First-principles data

WTe2, 2D sheet
functional: PET-OMAD-S (machine-learned potential)
remark: without LO-TO splitting
ω_max(Γ): 244 cm⁻¹

Pb2AsVO6 (space group Amm2)
functional: SevenNet-0 (machine-learned potential)
remark: doubtful: it relaxed to a cell whose proportions differ from the given one's by over 8%; without LO-TO splitting
ω_max(Γ): 787 cm⁻¹

rock-salt InSb, +1.5% equibiaxial strain in (001), other strain components zero
functional: DFT (LDA)
remark: without LO-TO splitting
ω_max(Γ): 113 cm⁻¹
experiment: unstrained InSb (zinc blende, F-43m): highest zone-centre phonon = 180 cm⁻¹ (Raman spectroscopy)

PbGa2Te4, 2D sheet
functional: DFT-PBEsol
remark: without LO-TO splitting
ω_max(Γ): 187 cm⁻¹

hcp Fe
functional: DFT-PBE
remark: doubtful; without LO-TO splitting
ω_max(Γ): 324 cm⁻¹

HgZn3Se4 (space group P3m1)
functional: Stillinger-Weber (force field)
remark: without LO-TO splitting
ω_max(Γ): 329 cm⁻¹

ordered W0.75Mo0.25Si2 (space group C2/m)
functional: MACE-MPA-0 (machine-learned potential)
remark: without LO-TO splitting
ω_max(Γ): 402 cm⁻¹

SnGeSi2O8 (space group Immm)
functional: DFT-PBE
remark: without LO-TO splitting
ω_max(Γ): 842 cm⁻¹